First-principles data

Formula, Space group, Case, Theory, Remark, Result, experimental value
hexagonal Ni3N, -, -, MACE-MPA-0 (machine-learned potential), -, V/N 9.6 A^3/atom, -
Ti2Cd, I4/mmm, +1.6% biaxial strain in the (001) plane, r2SCAN, without LO-TO splitting, ω_max(Γ) 275 cm-1, -
C2 Ge1 Si1, P-4m2, -, GW (G₀W₀@PBE), -, calculated band-gap energy 2.21 eV, -
halite (NaCl), -, at 2 GPa, PBEsol, without LO-TO splitting, ω_max(Γ) 200 cm-1, "NaCl (Fm-3m): highest zone-centre phonon = 164 cm⁻¹ (film, far-infrared transmission)"
Au, Fm-3m, -1% biaxial strain in the (001) plane, PW91, -, "DOS near EF (about ±0.2 eV) 0.291 states/eV per atom; mean Fermi speed 13.33 10⁵ m/s; Drude ħω_p (rms average over x, y and z) 8.747 eV; basal-plane Drude plasma energy ħω_p 8.746 eV; Drude plasma frequency for light polarized along c 8.747 eV; direction-averaged ρλ 8.686 10⁻¹⁶ Ω m²", "unstrained Au (Fm-3m): plasma energy = 9 eV (approximate, Drude plasma energy), plasma energy = 8.6 eV (Drude fit to optical data), plasma energy = 8.7 eV"
Pb2MgS3, P-3m1, -, PBEsol, -, B0 65 GPa, -
delafossite ScCuO2, R-3m, -, LDA, without LO-TO splitting, ω_max(Γ) 719 cm-1, -
B1 N1, Fmm2, -1% biaxial strain in the (010) plane, LDA, -, calculated band-gap energy 3.36 eV, unstrained B1 N1 (phase not stated): band gap = 5.8 eV (298 K)
ScInN2, R-3m, -, PET-OMat-S (machine-learned potential), -, elastic stiffness c44 90.97 GPa; Hill-averaged Poisson ratio 0.249; vL (polycrystal) 7.106 km/s; vt (polycrystal) 4.106 km/s; Debye temperature (elastic) 588.4 K, -
Os1 Se2, Pa-3, -, PBEsol, -, V/N 17.5 A^3/atom, volume = 17.52 Å³/atom (diffraction)
rock-salt HfN, Fm-3m, -2.4% biaxial strain in the (110) plane, PBEsol, -, bulk resistivity at room temperature 10.0 uOhm cm, "unstrained HfN (fcc, Fm-3m): resistivity = 33 μΩ cm"
Ag1 Ge1 Li1, P63/mmc, -, PBEsol, -, formation energy -0.19 eV per atom, -